r²SCAN run on Hf3Zr2N4 (space group C2/m), at 2.5 GPa finished: DOS within ~0.2 eV of E_F = 0.339 states/eV per atom
r²SCAN run on pyrite-type GeO2 finished: G_Hill = 171.0 GPa, modulus of elasticity (Hill average) = 426.6 GPa, single-crystal elastic constant C11 = 504.5 GPa, single-crystal elastic constant C12 = 169.7 GPa, single-crystal elastic constant C44 = 173.4 GPa [experimental value: GeO2 (amorphous): Young's modulus 43.1 GPa; GeO2 (amorphous, vitreous): shear modulus 18.1 GPa (298 K)]
GGA-PBEsol run on CuGeSiP3 (space group Cc) finished: cell volume per atom = 18 Å3/atom
PET-OMat-S (machine-learned potential) run on V4InAlC2 (space group P-6m2) finished: single-crystal elastic constant C44 = 120.9 GPa, VRH Poisson's ratio = 0.205, polycrystalline longitudinal sound velocity = 7.052 km/s, aggregate shear-wave velocity V_S = 4.297 km/s, Debye temperature from elastic constants = 604.7 K
evGW@r2SCAN run on ordered In0.25Al0.75P (space group Amm2) finished: calculated lowest direct bandgap = 2.411 eV
GGA-PBEsol run on RbYIn2Br6 (space group R3) finished: conduction-band effective mass = 2.03 m_e
GGA-PBEsol run on Fe3AlSn2 (space group P6/mmm) finished: single-crystal elastic constant C13 = 56.84 GPa, single-crystal elastic constant C33 = 253.0 GPa, single-crystal elastic constant C44 = 61.62 GPa, maximum local spin moment = 1.719 μ_B, orbital part of the moment on the most strongly magnetic element = 0.064 μ_B, VRH Poisson's ratio = 0.278
HSE run on Ga2B2P3Sb (space group R3m), +1.5% biaxial strain in the (0001) plane finished: calculated lowest direct bandgap = 1.162 eV, hole conductivity effective mass (directional harmonic mean) = 0.239 m_e, strain energy = 5.816 meV/atom, mean in-plane stress (negative in compression) = 3.434 GPa
GFN1-xTB (tight binding) run on Al5InP2As4 (space group P3m1), -1% uniaxial strain along [1-100] finished: strain energy = 0.511 meV/atom, uniaxial stress (+ tensile, − compressive) = -0.727 GPa
r2SCAN+rVV10 run on VSn2PtS8 (space group P2/m), -2.4% uniaxial strain along [100] finished: DOS within ~0.4 eV of E_F = 0.274 states/eV per atom, spin polarisation near the Fermi level = 55.25 %, maximum local spin moment = 1.262 μ_B, strain energy = 4.634 meV/atom, uniaxial stress (+ tensile, − compressive) = -2.950 GPa
GGA-PBEsol run on MgLi2SiS2Se2 (space group P1) finished: cell volume per atom = 22 Å3/atom
GGA-PBEsol run on NiPbCl6 (space group R-3) finished: cell volume per atom = 23 Å3/atom
GGA-PBEsol run on MnFeCo20Ni2 (space group Amm2) (remark: doubtful) finished: net magnetization = 1.3 Bohr magnetons per atom
HSE run on Sc2HfZr3Al6 (space group C2) finished: DOS within ~0.4 eV of E_F = 0.565 states/eV per atom
SevenNet-0 (machine-learned potential) run on Co6IrGe4 (space group P3m1) (remark: without LO-TO splitting) finished: maximum zone-center phonon frequency (no LO-TO splitting) = 276 1/cm
MACE-MPA-0 (machine-learned potential) run on InSb (space group P-6m2) finished: enthalpy of formation = 0.1 eV per atom [experimental value: InSb (F-43m): formation enthalpy -30.5 kJ/mol]